{"compound": "ordered W0.75Mo0.25", "space_group": "No. 71", "method": "DFT-PBEsol", "a-axis length [angstrom]": 3.147, "b-axis length [angstrom]": 4.456, "lattice constant c [angstrom]": 8.900, "crystallographic density Dx [g/cm³]": 17.23, "⟨dNN⟩ [angstrom]": 2.725, "minimum nearest-neighbour distance [angstrom]": 2.725}
{"compound": "Ta2Nb2AsP3", "space_group": "No. 5", "system": "point defect Si_P (next to 4 Nb and 2 Ta), Si doping level: 16.7%", "method": "DFT-PBEsol", "remark": "doubtful", "D(E) averaged from about 0.4 eV below to about 0.4 eV above EF [states/eV per atom]": 0.324}
{"compound": "ThBi2", "space_group": "P4/nmm", "system": "(100) surface, 4.5 Å film", "method": "DFT-r2SCAN", "work function [eV]": 4.79}
{"compound": "In2Ga2AlSb5", "space_group": "No. 160", "system": "(11-20) surface plane, 9.0 Å slab", "method": "DFT-PBEsol", "remark": "doubtful: it includes the strain energy of another functional's geometry", "surface energy γ [J/m²]": 0.47}
{"compound": "HfMn3Fe3Si6", "space_group": "No. 3", "method": "DFT-PBEsol", "remark": "not the ground state", "D(E) averaged from about 0.4 eV below to about 0.4 eV above EF [states/eV per atom]": 0.694, "DOS spin polarization near EF [%]": -16.72, "maximum site-projected spin moment [μB]": 1.486}
{"compound": "C54 TiSi2", "space_group": "Fddd", "system": "(010) surface, 4.1 Å film", "method": "DFT-PBE", "surface energy γ [J/m²]": 1.90}
{"compound": "rock salt RbF", "system": "(001) surface plane, 17.2 Å slab", "method": "PBE+D3(BJ)", "VBM depth below vacuum [eV]": 5.68}
{"compound": "TaNbV2O10", "space_group": "No. 75", "system": "point defect N_O (site 4 of 4), 1 of 20 replaced", "method": "DFT-PBE", "remark": "doubtful: it includes the strain energy of another functional's geometry", "substitution energy [eV]": 5.08}
{"compound": "CsPbBr3", "space_group": "No. 140", "method": "PET-OMAD-S (machine-learned potential)", "average volume per atom [Å^3/atom]": 39.1, "observed": "CsPbBr3 (Pnma): volume = 39.66 Å³/atom (293 K, diffraction)"}
{"compound": "GaBP2", "space_group": "R3m", "system": "(11-20) surface, 5.3 Å film", "method": "DFT-r2SCAN", "⟨dNN⟩ [angstrom]": 2.034, "slab thickness d between the centres of the outermost atoms [angstrom]": 4.227, "minimum nearest-neighbour distance [angstrom]": 1.927}
{"compound": "MoS2", "system": "sheet", "method": "DFT-PBEsol", "CBM depth below vacuum [eV]": 4.18}
{"compound": "L10 AuCu", "space_group": "P4/mmm", "method": "DFT (LDA)", "remark": "doubtful: it includes the strain energy of another functional's geometry", "ΔHf [eV per atom]": -0.01, "observed": "formation enthalpy = -18 kJ/mol, or -0.0932 eV per atom (at 320 K, by liquid tin solution calorimetry)"}
{"compound": "B20 PtAl", "space_group": "No. 198", "system": "(001) surface plane, 7.3 Å slab", "method": "DFT-r2SCAN", "D(E) averaged from about 0.2 eV below to about 0.2 eV above EF [states/eV per atom]": 0.293}
{"compound": "In2Ga2AlP5", "space_group": "No. 160", "method": "DFT (LDA)", "mh* (harmonic average over directions) [m_e]": 0.206}
{"compound": "VReS4", "system": "ultrathin sheet", "method": "DFT-PBEsol", "CBM depth below vacuum [eV]": 4.38}
{"compound": "tetrataenite (FeNi)", "method": "DFT-PBE", "ρ0λ averaged over transport directions [10⁻¹⁶ Ω m²]": 7.212, "product of resistivity and electron mean free path in the ab plane [10⁻¹⁶ Ω m²]": 6.857, "ρλ product along [001] [10⁻¹⁶ Ω m²]": 8.047}
{"compound": "ordered InBr0.5I0.5", "space_group": "No. 38", "system": "(010) surface plane, 7.0 Å slab", "method": "DFT (LDA)", "CBM depth below vacuum [eV]": 3.95}
{"compound": "Ti2TaNbO8", "space_group": "No. 71", "method": "DFT-PBEsol", "ΔHf [eV per atom]": -2.94}
{"compound": "NbWMo", "space_group": "No. 42", "system": "(010) surface plane, 11.2 Å slab", "method": "DFT (LDA)", "work function [eV]": 4.83}
{"compound": "Ba2ZrSnO6", "space_group": "No. 225", "system": "point defect Sb_Sn, 1 of 4 replaced", "method": "DFT-r2SCAN", "a-axis length [angstrom]": 8.361, "avg. dopant–NN distance (6 neighbors) [angstrom]": 2.113, "relative change in volume per atom [%]": 1.085}
{"compound": "LaIrSi3", "space_group": "No. 107", "system": "(100) surface plane, 4.3 Å slab", "method": "DFT-PBE", "surface energy γ [J/m²]": 1.30}
{"compound": "GaAlO3", "space_group": "No. 8", "method": "AM05", "ΔHf [eV per atom]": -2.39}
{"compound": "Pb2SnSTe2", "space_group": "No. 8", "method": "DFT-r2SCAN", "average electron effective mass [m_e]": 0.18}
{"compound": "NaLiC2", "space_group": "C2", "system": "neutral C vacancy (site 3 of 3), 24-atom cell", "method": "DFT-PBE", "remark": "doubtful", "maximum site-projected spin moment [μB]": 0.470}
{"compound": "Ga5AlAs6", "space_group": "R3", "system": "O substituting for As (site 4 of 4), 1 in 12", "method": "MACE-MPA-0 (machine-learned potential)", "substitution energy [eV]": -1.77}
{"compound": "NbCd3", "space_group": "No. 221", "system": "(111) surface plane, 12.2 Å slab", "method": "RPBE", "remark": "doubtful: it includes the strain energy of another functional's geometry", "surface energy γ [J/m²]": 1.10}
{"compound": "Sn2Ge3Si7", "space_group": "No. 156", "system": "point defect Va_Ge^{0} (site 2 of 3), 36-atom cell, μi = μi(pure element)", "method": "DFT-r2SCAN", "E_f [eV]": 3.74}
{"compound": "hcp Al", "space_group": "No. 194", "system": "(10-10) surface plane, 4.9 Å slab", "method": "WC", "work function [eV]": 4.19, "observed": "Al (Fm-3m): work function = 4.26 eV"}
{"compound": "ordered W0.6Mo0.4Si2", "space_group": "No. 12", "method": "DFT-PBEsol", "a-axis length [angstrom]": 8.457, "b-axis length [angstrom]": 3.202, "lattice constant c [angstrom]": 15.01, "crystallographic density Dx [g/cm³]": 8.478, "⟨dNN⟩ [angstrom]": 2.594, "lattice angle β of the conventional cell [degrees]": 99.19}
{"compound": "ordered Sn0.25Si0.5Ge0.25", "space_group": "No. 156", "method": "GFN1-xTB (tight binding)", "average volume per atom [Å^3/atom]": 25.1}
{"compound": "ordered Cd0.5Zn0.5S", "space_group": "No. 156", "system": "(11-20) surface plane, 4.0 Å slab", "method": "DFT-PBE", "⟨dNN⟩ [angstrom]": 2.326, "slab thickness d between the centres of the outermost atoms [angstrom]": 2.543, "minimum nearest-neighbour distance [angstrom]": 2.273}
{"compound": "NaAg2", "space_group": "Fd-3m", "system": "neutral H interstitial, 24-atom cell, Ag-rich", "method": "PET-OMat-S (machine-learned potential)", "E_f [eV]": 0.56}